DFT results

crystal, symmetry, case, observed, functional, remark, result
TlCsF3, #225, -, -, DFT (PBE), -, computed electronic band gap 2.16 eV
Zn5CdS3Se3, #156, +2.25% shear strain between [1-100] and [11-20], -, DFT (PBE), -, hole effective mass (harmonic mean over directions) 0.331 m₀; total energy per atom referenced to zero strain 1.078 meV per atom; shear stress σs 0.675 GPa
NbWS2Se2, #187, -, -, PBE+D3(BJ), -, enthalpy of formation -0.85 eV per atom
Ti2LaKO6, #38, -, -, revPBE, -, computed electronic band gap 2.26 eV
SnZn2SeTe2, Cm, -, -, SCAN, -, computed electronic band gap 0.31 eV
AlMo4S8, #216, -, volume 17.65 Å³/atom (diffraction), DFT (PBEsol), -, volume per atom 17.4 Å^3/atom
TiIr2NiSi4, Pm, -, -, DFT (PBEsol), -, volume per atom 13.7 Å^3/atom
GeSiN2O, Cm, -1.5% biaxial strain in the (100) plane, -, DFT (r2SCAN), -, hole effective mass (harmonic mean over directions) 1.844 m₀; total energy per atom referenced to zero strain 6.066 meV per atom; mean in-plane stress (negative in compression) -4.787 GPa
Mo2WNi, #35, +1.6% uniaxial strain along [100], -, EAM (force field), doubtful: it relaxed to a cell whose proportions differ from the given one's by over 8%, total energy per atom referenced to zero strain 3.457 meV per atom; stress along the uniaxial loading direction (positive for tension) 4.623 GPa
ZrNF, #129, -, -, SevenNet-0 (machine-learned potential), -, volume per atom 12.6 Å^3/atom
NiCoSi2, #123, -, -, GFN1-xTB (tight binding), without LO-TO splitting, highest Γ-point phonon frequency 315 cm-1
NiNaRbF4, #107, -, -, vdW-DF-cx, doubtful: it includes the strain energy of another functional's geometry, enthalpy of formation -2.39 eV per atom
ordered In0.5Al0.5N, #156, -, -, PBE+D3(BJ), -, hole effective mass (harmonic mean over directions) 0.412 m₀
ordered CdBr1.5I0.5, #187, -, -, DFT-LDA, -, volume per atom 34.2 Å^3/atom
HfO2, #152, -, HfO2 (phase not stated): band gap 5.8 eV (approximate value), HSE06@PBE, -, computed electronic band gap 6.03 eV
InScO3, #8, -, -, DFT (PBE), -, enthalpy of formation -2.48 eV per atom
Ge2Si3C3Sn2, #160, -, -, DFT (PBEsol), -, volume per atom 16.6 Å^3/atom
NiCr3Sb4, #164, -, -, DFT (r2SCAN), -, computed electronic band gap 0.00 eV
AlIn2ScN4, #111, -, -, DFT (r2SCAN), -, volume per atom 13.8 Å^3/atom
Ti6Fe7Cd16, Fm-3m, -, -, DFT (PBE), -, lattice parameter a 12.89 Å
Cs2SrZnBr6, I4/m, -, -, PET-OMat-S+D3(BJ) (machine-learned potential), -, enthalpy of formation -1.87 eV per atom
CdSbSnBr, #59, -, -, DFT (PBEsol), -, lattice parameter a 4.085 Å; b lattice parameter 4.252 Å; unit-cell edge length c 12.59 Å; D_calc 6.570 g cm⁻³; mean nearest-neighbour (NN) spacing 3.029 Å; minimum first-shell distance around Cd 2.947 Å
ZnAg, #227, -, -, DFT-LDA, -, density of states within about 0.2 eV of the Fermi energy 0.237 states/eV per atom; mean carrier speed at the Fermi energy 14.44 10⁵ m/s
ordered Cd0.5Zn0.5O, #160, -, -, DFT (PBE), -, lattice parameter a 3.428 Å; unit-cell edge length c 17.23 Å; D_calc 5.962 g cm⁻³; mean nearest-neighbour (NN) spacing 2.049 Å
PbBaF4, #166, -, -, GW (G0W0 from PBEsol), -, computed electronic band gap 7.01 eV
CoCuAl5, Cm, -1.2% uniaxial strain along [010], -, DFT (r2SCAN), -, longest Al–neighbour distance in the first coordination sphere 3.107 Å; mean ε_trans 0.283 %
TiWO4, #113, +4.5% biaxial strain in the (001) plane, -, CHGNet 0.3.0 (machine-learned potential), doubtful: it relaxed to a cell whose proportions differ from the given one's by over 8%, total energy per atom referenced to zero strain 17.27 meV per atom; mean in-plane stress (negative in compression) 6.935 GPa
AlGa5In2P8, #156, +3% uniaxial strain along [1-100], -, PET-OMAD-S (machine-learned potential), -, volume per atom 21.8 Å^3/atom
ordered PtGe0.5Si0.5, #26, -, -, WC, -, density of states within about 0.2 eV of the Fermi energy 0.239 states/eV per atom
CrCl3, -, 2D sheet, -, LDA+U, -, max. atomic spin moment ms 3.013 Bohr magnetons
ZnCdSSe, #25, -, -, DFT (PBE), doubtful, mean high-frequency relative permittivity 6.955; static refractive index n(0) averaged over directions 2.637
ReTiW2S8, #156, +2% uniaxial strain along [11-20], -, PBE+D3(BJ), -, lattice parameter a 3.196 Å; unit-cell edge length c 23.65 Å; D_calc 6.724 g cm⁻³; mean nearest-neighbour (NN) spacing 2.398 Å; minimum first-shell distance around Ti 2.392 Å; longest Ti–neighbour distance in the first coordination sphere 2.417 Å